DFT results

At the mBJ level, CdZn₂S₂Te [P3m1] shows a directionally averaged hole effective mass (harmonic mean) of 0.391 m₀.

According to r2SCAN, NaBVO₄ [I4̄] has a volume per atom of 12.1 Å3/atom.

According to PBEsol, Mg2Hg4Se3S3 [P1] (remark: doubtful: it relaxed to a cell whose proportions differ from the given one's by over 8%) has a conduction-band effective mass of 0.04 m₀.

At the r2SCAN+D3(BJ) level, MgGa₂Se₄ (magnesium gallium selenide) [R3̄m] shows a density of 4.751 g/cm³, an average distance from each atom to its closest neighbor of 2.405 Å, a unit cell dimension a of 3.881 Å, a lattice constant c of 38.55 Å and an average of the 4 shortest interatomic distances from the Ga site of 2.440 Å. When it is measured, a = 3.95, c = 38.893 Å.

According to PBEsol, MgIn₅O₈ [F4̄3m] has an electronic DOS in a window of about ±0.4 eV centered on the Fermi energy of 0.078 states/eV per atom, a G_Hill of 48.75 GPa, an aggregate Young's modulus Y (VRH) of 131.0 GPa, a stiffness matrix element C11 of 190.2 GPa, a stiffness matrix element C12 of 114.3 GPa and a stiffness matrix element C44 of 57.61 GPa.

According to PBEsol, MgCdZn4Se2Te4 [C222] (+1.2% shear strain between [100] and [010]) (remark: doubtful) has an average electronic part of the relative permittivity of 8.025 and a mean long-wavelength refractive index of 2.833.

According to LDA, YbNi₄Zn [F4̄3m] (on the lattice of YbNi4Au) (remark: 4f moments left out) has a highest spin magnetic moment among all atomic sites of 0.000 μ_B.

According to WC, KHI₂ [R3̄m] has an E_form of -0.87 eV atom⁻¹.

According to sX-LDA, Sn [Cmcm] (remark: doubtful: the gap is so narrow that the bands may be crossed or inverted) has a calculated band gap of 0.02 eV. Measurements on Sn (α (gray tin)) find a band gap of 0.0 eV.

According to DD-RSH-CAM+SOC, Y2InCu3O6 [C2/m] has a calculated band gap of 4.09 eV.

According to B3LYP+SOC, Mg3Zn3GeS8 [C2/m] has a calculated E_g (direct) of 1.469 eV.

According to HISS, ZrVC [Cmmm] has an electronic DOS in a window of about ±0.2 eV centered on the Fermi energy of 0.450 states/eV per atom.